Simulation summary

SrPbZr₂O₆ (Pmm2, No. 25), under 2.5 GPa
functional: PBE
lattice parameter a: 4.138 Å
unit-cell parameter b: 8.306 Å
c: 4.230 Å
density: 6.547 g cm⁻³
mean NN distance: 2.158 Å
shortest Sr–neighbor distance in the first coordination shell: 2.705 Å

Ba₃ZrHf₂O₉ (P4/mmm, No. 123)
functional: r2SCAN
heat of formation: -3.72 eV/atom

ordered Sn₀.₅Ge₀.₂₅Si₀.₂₅ (P3m1, No. 156), under 4.5 GPa
functional: PBE
lowest Γ-point phonon frequency excluding acoustic modes (imaginary reported as negative): 33.81 cm^-1

Si₂CGe (Cm, No. 8)
functional: LDA
DOS within ~0.4 eV of E_F: 0.176 states/eV per atom

B2 NiAl (Pm3̄m, No. 221)
functional: AM05
DOS within ~0.2 eV of E_F: 0.416 states/eV per atom
Fermi-surface average of v_F: 6.959 10⁵ m/s
arithmetic mean of the Voigt and Reuss shear moduli: 81.15 GPa
Young's modulus (Voigt–Reuss–Hill average): 211.2 GPa
second-order elastic constant C11: 225.4 GPa
second-order elastic constant C12: 152.7 GPa
experiment: shear modulus = 76 GPa, Young's modulus = 206 GPa (B2), C11 = 199 GPa, C12 = 143 GPa (B2, single crystal, 298 K)

MgZnSn2O6 (R3)
functional: MACE-MPA-0 (machine-learned potential)
second-order elastic constant C44: 43.12 GPa
Poisson's ratio (Hill): 0.326
v_L (polycrystal): 6.133 km s⁻¹
isotropic aggregate V_S: 3.114 km s⁻¹
elastic Debye temperature θ_D: 456.5 K

LaAlPb (I41md)
functional: LDA
DOS within ~0.2 eV of E_F: 0.415 states/eV per atom

simple cubic Sb
functional: PBE
remark: doubtful
mean atomic volume: 30.1 A^3/atom
experiment: volume = 31.55 Å³/atom (diffraction)